First-principles data

The (11-20) surface of PbSnO2 (space group R3m) (3.8 Å film) was studied in HSE06@PBE, where its theoretical band gap equals 3.0 eV.
A 2D sheet of MgSbSe₃ was studied in revPBE+D3(BJ), where its theoretical band gap equals 1.1 eV.
Within PBE, K₄PbI₆ (space group Pbam) is found to have a theoretical band gap of 3.1 eV.
The (100) facet of HgGeSe₂ (space group Pmn2₁) (9.8 Å film) was studied in PW91 (remark: doubtful), where its theoretical band gap equals 0.3 eV.
Within HSE03, the (100) facet of NbTiO₄ (space group I4̄m2) (7.8 Å film) is found to have a theoretical band gap of 0.0 eV.
Within HSE06, 6R-CaGe₂ is found to have a theoretical band gap of 0.0 eV.
Within HSE06@PBE, B4 ZnO is found to have a theoretical band gap of 2.6 eV. Experimentally, it has a band gap of 3.2 eV (300 K).
The (001) facet of cubic RbBH₄ (space group F4̄3m) (13.9 Å film) was studied in HSE06, where its theoretical band gap equals 6.7 eV.
The (100) facet of PbSi₂C₃ (space group Imm2) (9.8 Å film) was studied in HSE06, where its theoretical band gap equals 1.0 eV.
Within PBEsol, the (100) facet of PtPdGeSi (space group Pmn2₁) (3.6 Å film) is found to have a theoretical band gap of 0.0 eV.
SnGe₂SeTe₂ (space group P3m1) was studied in PBEsol, where its theoretical band gap equals 0.5 eV.
The (110) facet of PdPb₄ (space group Ccce) (5.9 Å film) was studied in PBEsol, where its theoretical band gap equals 0.0 eV.
Within vdW-DF-cx, W₃MoS₅Se₃ (space group Pm) is found to have a theoretical band gap of 0.9 eV.
Within HSE06, the (0001) facet of α-quartz SiO₂ (5.5 Å film) is found to have a theoretical band gap of 5.2 eV. In experiments on bulk SiO2 (quartz, P3121), the band gap is 9.0 eV (approximate).
Within PBE0@PBE, the (100) facet of GeSiN₂O (space group P2₁) (14.5 Å film) is found to have a theoretical band gap of 5.1 eV.
A film with its surfaces parallel to the (010) planes of CoTe₂ (about 9 Å thick, with Se for the outermost Te) was studied in PBE, where its theoretical band gap equals 0.0 eV.
Within HSEsol, the (0001) facet of ilmenite-type MgTiO₃ (18.7 Å film) is found to have a theoretical band gap of 3.7 eV. Experiment gives bulk MgTiO3 (geikielite, R-3) a band gap of 3.7 eV.
CsRbGeF₆ (space group F4̄3m) was studied in HSE06@PBE, where its theoretical band gap equals 8.2 eV.
Within HSE06, a 2D sheet of GeSb₂Te₄ (space group R3m) (1 layer) is found to have a theoretical band gap of 0.7 eV.
Hf₄ZrNbC₂N₄ (space group Amm2) was studied in PBE, where its theoretical band gap equals 0.0 eV.
Within r2SCAN, SnSi₅GeC₅ (space group Pm) is found to have a theoretical band gap of 0.0 eV.
Within r2SCAN, the (101) facet of Cu₂TlTe₂ (space group I4/mmm) (3.9 Å film) is found to have a theoretical band gap of 0.0 eV.
GeSiO4 (space group Cmmm) was studied in PBE0@PBE, where its theoretical band gap equals 6.0 eV.
Within GW (G₀W₀@PBEsol), ordered Na₀.₂₅Li₀.₇₅H (space group Pm3̄m) is found to have a theoretical band gap of 5.3 eV.
Within PBE0@PBE, Ag2IBr (space group P4/mmm) is found to have a theoretical band gap of 2.1 eV.
H₄MnO₂Br₂ (space group C2/m) was studied in revTPSS (remark: not the ground state), where its theoretical band gap equals 2.1 eV.
Within PBE+D3(BJ), a 2D sheet of ordered InTe₀.₅Se₀.₅ (space group Cm) (1 layer) is found to have a theoretical band gap of 1.5 eV.
The (112̄0) facet of HgCd₂S₂Se (space group P3m1) (6.3 Å film) was studied in PBEsol, where its theoretical band gap equals 1.3 eV.
Within PBE, scheelite-type PbWO4 (space group I41/a) is found to have a theoretical band gap of 3.1 eV. Experimentally, PbWO4 (I41/a) has a band gap of 3.9 eV (scheelite).
The (010) facet of Fe₂Co (space group Fmmm) (6.0 Å film) was studied in PBEsol, where its theoretical band gap equals 0.0 eV.
KYS₂ (space group R3̄m) was studied in HSE06@PBE, where its theoretical band gap equals 3.4 eV. When KYS2 (R-3m) is measured, the band gap is 4.01 eV (doped, band edge in photoluminescence excitation).
gahnite (ZnAl₂O₄) was studied in r2SCAN, where its theoretical band gap equals 4.7 eV.